Computed values

We ran optB86b-vdW on ZrRu3C in Pm-3m and found that its frequency of the lowest Γ-point optical mode (negative values denote imaginary frequencies) is 157.9 1/cm. When K₄PCl in P-6m2, #187 is calculated with DFT (PBEsol) (remark: doubtful), the lattice parameter c is 7.101 angstrom. We ran DFT (PBEsol) on GeSi3 in C2 (-4.5% biaxial strain in the (001) plane) and found that its unit cell dimension a is 7.415 angstrom, its lattice constant b is 6.421 angstrom, its lattice parameter c is 7.867 angstrom, its ρ_calc is 3.153 g/cm^3, its mean NN distance is 2.319 angstrom and its minimum first-shell distance around Ge is 2.341 angstrom. We ran PBE0@PBE on indium gallium nitride (InGa₃N₄) in P6₃mc, #186 (applied [1-100]–[0001] shear of +3.38%) and found that its theoretical energy gap is 2.88 eV. In experiments on In0.25Ga0.75N (alloy, wurtzite, P63mc), the band gap is 2.71 eV (film, spectroscopic ellipsometry). When L12 PdCu₃ is calculated with DFT (PBEsol), the frequency of the lowest Γ-point optical mode (negative values denote imaginary frequencies) is 152.3 1/cm. We ran DFT (PBE) on GaSbSeTe₂ in Imm2, #44 and found that its ρ_calc is 6.227 g/cm^3, its mean NN distance is 2.964 angstrom, its unit cell dimension a is 4.284 angstrom, its lattice constant b is 6.028 angstrom, its lattice parameter c is 21.71 angstrom and its ⟨d⟩ from the Ga site to its 6 NNs is 2.996 angstrom. When WMoS₂Se₂ in P-6m2, #187 (+3% (0001) biaxial strain) is calculated with PBE+D3(BJ) (remark: doubtful: the gap is so narrow that the bands may be crossed or inverted), the theoretical minimum vertical band gap is 0.346 eV. When WMoS2Se2 (alloy, P63/mmc) is measured, the optical gap is 1.74 eV (nanostructure, UV-Vis absorbance). When β-Sn₃N₄ (-0.75% uniaxial deformation along [11-20]) is calculated with DFT (PBE), the mean ε_trans is 0.275 %.